First-principles data

Pt9 Sb1 Zn2 (P4/mmm), Cl_i defect by DFT (r2SCAN) (remark: with the framework broken) → binding energy Eb of one inserted Cl atom -4.03 eV
TbAg4Cd (F-43m) by DFT (r2SCAN) → shear modulus μ 35 GPa, E-modulus 93 GPa
Ir1 Sn2 (Fm-3m), (111) surface plane by RPBE (remark: on (111), next to Ir) → final-state energy EFS for H2 dissociation (adjacent fragments, RPBE) 0.09 eV
Li2 Mg3 Si2 (R3m) by r2SCAN+rVV10 → cell volume per atom 18.2 Å3/atom
Ti6ZnSn (Pm-3) by DFT (r2SCAN) → largest atom-resolved magnetic moment 0.55 Bohr magnetons, saturation magnetisation μ_0M_s 0.00 T, magnitude of the spin polarisation P at the Fermi energy 0.00 %, FM stabilisation energy against the most favourable competing order -10 meV per magnetic atom
B2 HfRu (Pm-3m) by DFT (r2SCAN) → magnetic moment 0.00 Bohr magnetons per atom
Au6 Cd1 Mg3 (P2_1/m), (010) surface plane by DFT (r2SCAN) → specific surface energy 0.88 J/m^2
Ge2 O7 Pb2 Rb2 (P-3m1) by r2SCAN+rVV10 → crystallographic density Dx 5.94 g cm⁻³, energy relative to the most stable decomposition products -48 meV atom⁻¹, cohesive energy per atom 4.56 eV/atom
delafossite AgInO2 (R-3m), (01-12) surface by the study of adsorption in HSE06 (starting from r2SCAN's structures) (remark: at this coverage) → energy of adsorption of OH from the Heyd–Scuseria–Ernzerhof (HSE06) functional 1.96 eV
Co1 Ga1 Mn1 (P-3m1), (11-20) surface plane by DFT (r2SCAN) → E_vac − EF 4.64 eV
As1 Cd1 P1 Si1 (I2_12_12_1) by r2SCAN+D4 → cell volume per atom 22.3 Å3/atom
Cu2 Hg1 S4 Si1 (Pmn2_1) by HSE06+D3 → cell volume per atom 18.7 Å3/atom
dipotassium sulfide (P6_3/mmc) by r2SCAN+rVV10 → shear modulus μ 11 GPa, E-modulus 29 GPa
Ca1 Cd3 (Pnma) by DFT (r2SCAN) → cell volume per atom 24.6 Å3/atom
Ca1 O8 P2 Sr2 (R-3m) by DFT (r2SCAN) → crystallographic density Dx 4.18 g cm⁻³, energy relative to the most stable decomposition products 14 meV atom⁻¹, cohesive energy per atom 5.83 eV/atom
LaSnSe3 (P21/c) by r2SCAN+rVV10 → formation energy from the elements -1.28 eV/atom
Cs2PbBr6 (Fm-3m) by hybrid DFT (HSE06) → computed band-gap energy 1.12 eV
Al3 Cu1 Hf2 (R-3m), (01-12) surface plane by DFT (r2SCAN) → specific surface energy 2.07 J/m^2
Ca7 K1 O16 (P1) by r2SCAN0 → computed band-gap energy 2.70 eV
Li1 Na1 Se1 (Pnma) by r2SCAN+rVV10 → crystallographic density Dx 3.14 g cm⁻³, energy relative to the most stable decomposition products -20 meV atom⁻¹, cohesive energy per atom 3.17 eV/atom
TbAs3S6 (P21/m), interstitial H by the study of a defect (r2SCAN+rVV10, against HSE06's band edges) → ΔE_form(H_i, q = +1) at the VBM 0.17 eV, defect formation energy (DFE) with EF at the center of the band gap, under defect-favoring growth conditions 0.84 eV
Ag2TaNbO6 (P4/mmm) by hybrid DFT (HSE06) → magnetic moment 0.00 Bohr magnetons per atom
Ti4N (Pm-3m) by DFT (r2SCAN) → largest atom-resolved magnetic moment 0.69 Bohr magnetons, saturation magnetisation μ_0M_s 0.00 T, magnitude of the spin polarisation P at the Fermi energy 0.00 %, FM stabilisation energy against the most favourable competing order -10 meV per magnetic atom
ilmenite-type CuVO3 (R-3), Lu_V defect by r2SCAN, against HSE06's band edges → depth ΔE of the deepest defect level from the closer of Ec and Ev 0.27 eV
Fe3 Ni4 (I4/mmm), (107) surface plane by DFT (r2SCAN) → E_vac − EF 4.79 eV
Mo2FeB2 (P4/mbm) by DFT (r2SCAN) → cell volume per atom 10.5 Å3/atom; vs experiment: volume = 10.60 Å³/atom (diffraction)
Ag1 Au5 Ga1 (P4/mmm), (001) surface plane by DFT (r2SCAN) → E_vac − EF 4.71 eV
La2Au5Ge3 (Ibam) by DFT (r2SCAN) → magnetic moment 0.00 Bohr magnetons per atom
thortveitite-type zinc pyrovanadate by hybrid DFT (HSE06) → formation energy from the elements -2.10 eV/atom
Ge1 Na1 Sb1 (P6_3mc), (10-14) surface plane by DFT (r2SCAN) (remark: may be polar) → specific surface energy 0.54 J/m^2
cryolite-type sodium hexafluoroindate by hybrid DFT (HSE06) → computed band-gap energy 7.63 eV
Cu4 Si4 Tm3 (Immm) by DFT (r2SCAN) → cell volume per atom 16.1 Å3/atom